formula; space group; case; theory; remark; result; expt.
Mo2SeTe3; Pmn21, #31; -; r2SCAN+rVV10; -; theoretical energy gap 0.78 eV; -
Sb2Te3; Pnma, #62; -; PBEsol+D3; doubtful; theoretical energy gap 0.31 eV; Sb2Te3 (tetradymite, R-3m): band gap 0.3 eV (298 K)
molybdenum tungsten sulfide MoWS4; C2/m, #12; freestanding sheet, 1 ML; PBE+D3(BJ); -; CBM depth below vacuum 3.98 eV; -
ZB InP; -; -; Vashishta (force field); -; atomic volume 25.3 A^3/atom; volume 25.03 Å³/atom (diffraction)
zirconium osmium phosphide ZrOsP; P31m, #157; Se dopant on a P site (SeP) (next to 6 Os and 3 Zr), on 1 of 9 sublattice sites; r2SCAN; -; substitutional energy 1.89 eV; -
Th-Ni-In compound ThNiIn; P-62m, #189; (10-10) surface plane, t_film = 6.3 Å; MACE-MPA-0 (machine-learned potential); -; γ_surf 1.24 J/m2; -
Sr4Nb2TiPbO12; P4/mmm; -; revPBE; -; electronic density of states near the Fermi level (within about 0.4 eV) 0.143 states/eV per atom; -
PtPb; P63/mmc; (10-10) surface, 3.7 Å film; PBEsol; -; theoretical energy gap 0.00 eV; -
rock-salt TiN; Fm-3m, #225; (001) surface plane, t_film = 8.5 Å; PBE; -; γ_surf 1.29 J/m2; -
Mg-Al compound MgAl4; R-3m, #166; (10-11) surface plane, t_film = 5.0 Å; PET-MAD-S 1.6 (machine-learned potential); -; γ_surf 0.86 J/m2; -
SnGeSSe3; P3m1, #156; neutral Ge interstitial (Ge_i), 24-atom host supercell, chemical potentials taken from the elemental phases; r2SCAN; doubtful: it includes the strain energy of another functional's geometry; ΔE_f 0.58 eV; -
titanium silicide TiSi2; -; thin film exposing the (001) face, thickness ~11 Å, Ta replacing the outermost Ti atoms; PBEsol; -; "average distance from each atom to its closest neighbor 2.540 Å; vertical distance between the top and bottom atoms 8.690 Å; first-neighbor distance from a substitutional site to the film's host atoms 2.519 Å"; -
La3YTa2Nb2O16; C2; -; r2SCAN; doubtful; harmonic mean of the directional hole effective masses 2.001 m_0; -
cesium cadmium bromide CsCdBr3; P63/mmc, #194; -; PBEsol; -; atomic volume 33.7 A^3/atom; CsCdBr3 (P63mc): volume 34.87 Å³/atom (293 K, diffraction)
magnesium zinc selenide MgZnSe2; P3m1, #156; (11-20) surface plane, t_film = 10.4 Å; r2SCAN; -; γ_surf 0.42 J/m2; -
Na2SeO4; Fddd; neutral O vacancy, 28-atom cell, from the pure elements; PBEsol; -; ΔE_f 1.38 eV; -
NbW3TeS3Se4; -; freestanding sheet; SevenNet-l3i5 (machine-learned potential); -; formation enthalpy -0.65 eV atom⁻¹; -
MoCrO5S; Pm, #6; freestanding sheet, 1 ML; HSEsol; doubtful; ionization energy 8.80 eV; -
ZnSiP2; R3m, #160; (11-20) surface plane, t_film = 7.5 Å; PBEsol; -; CBM depth below vacuum 4.82 eV; -
PdSeS; P212121, #19; (010) surface plane, t_film = 8.6 Å; PBE; -; ionization energy 4.80 eV; -
Ag-Cu-Sn compound Ag5CuSn2; Pmm2, #25; neutral Ag vacancy defect (VAg) (site 2 of 3), 32-atom supercell; PBE; -; electronic density of states near the Fermi level (within about 0.4 eV) 0.296 states/eV per atom; -
Hf5SiN8; R-3m; -; PBEsol; -; "crystal density 10.04 g/cm³; average distance from each atom to its closest neighbor 2.028 Å; unit-cell parameter a 6.311 Å; unit-cell edge length c 14.86 Å; average distance from Hf to its 4 nearest neighbors 2.118 Å"; -
In3GaSe3S; P3m1, #156; -; PBE+D3(BJ); -; "unit-cell parameter a 3.928 Å; unit-cell edge length c 16.35 Å"; -
As2S3; P-1, #2; -; PBE+D3(BJ); -; "unit-cell parameter a 5.820 Å; lattice parameter b 8.501 Å; unit-cell edge length c 9.935 Å; crystal density 3.459 g/cm³; average distance from each atom to its closest neighbor 2.288 Å; average interlayer spacing 4.774 Å"; "a = 5.758, b = 8.717, c = 10.268 Å (single crystal, single-crystal X-ray diffraction, on the paper's own axes); As2S3 (phase not stated): density 3.48 g/cm³ (specific gravity relative to water)"
yttrium titanium silicide YTiSi; P4/nmm, #129; (100) surface plane, t_film = 6.1 Å; r2SCAN; doubtful; work function 3.58 eV; -
face-centered cubic Al; -; neutral vacancy (VAl), 27-atom host supercell, chemical potentials taken from the elemental phases; AM05; doubtful: it includes the strain energy of another functional's geometry; ΔE_f 0.88 eV; Al (Fm-3m): vacancy formation energy 0.66 eV (by positron annihilation)
ZrTe2; P-3m1; sheet, 3 layers; LDA; -; work function 5.09 eV; -
Ti-Ta compound TiTa; Cmmm, #65; (100) surface plane, t_film = 6.5 Å; PBE; doubtful: it includes the strain energy of another functional's geometry; γ_surf 2.05 J/m2; -
zinc-blende AlP; -; (110) surface plane, t_film = 5.8 Å; LDA; doubtful: it includes the strain energy of another functional's geometry; γ_surf 1.18 J/m2; -
Al2NP; P3m1, #156; (11-20) surface plane, t_film = 8.6 Å; LDA; -; ionization energy 5.21 eV; -
Cd2SeTe; Cm; -; PBEsol; -; theoretical energy gap 0.15 eV; -
silver iron arsenide AgFeAs; P4/nmm, #129; -; PBE; doubtful: it includes the strain energy of another functional's geometry; formation enthalpy 0.01 eV atom⁻¹; -